SrMg2Sb2 (P-3m1): theory against experiment

Volume
- calculated, BLYP: 31.93 Å³/atom
- calculated, HSE06: 30.28 Å³/atom
- calculated, r2SCAN: 30.39 Å³/atom
- calculated, r²SCAN+rVV10: 30.02 Å³/atom
- calculated, PBEsol+D3(BJ): 28.6 Å³/atom
- calculated, WC: 29.67 Å³/atom
- calculated, rev-vdW-DF2: 30.97 Å³/atom
- calculated, PET-OMat-S+D3(BJ) (machine-learned potential): 29.38 Å³/atom
- calculated, PBE: 30.81 Å³/atom
- calculated, MACE-MPA-0 (machine-learned potential): 30.71 Å³/atom
- calculated, LDA: 28.52 Å³/atom
- calculated, PBEsol: 29.7 Å³/atom
- calculated, vdW-DF2: 32.39 Å³/atom
- calculated, B3LYP: 31.27 Å³/atom
- experiment: 29.96 Å³/atom (diffraction)

Density
- calculated, HSE06: 4.16 g/cm³
- calculated, PBEsol: 4.246 g/cm³
- calculated, r2SCAN: 4.15 g/cm³
- calculated, r²SCAN+rVV10: 4.2 g/cm³
- calculated, PBE: 4.093 g/cm³
- experiment: 4.2 g/cm³ (Al2CaSi2 type, X-ray density)

Lattice constant c
- calculated, r2SCAN: 7.869 Å
- calculated, PBEsol: 7.759 Å
- calculated, PBE: 7.882 Å
- experiment: 7.822 Å (polycrystal, powder X-ray diffraction)
- experiment: 7.83 Å (diffraction)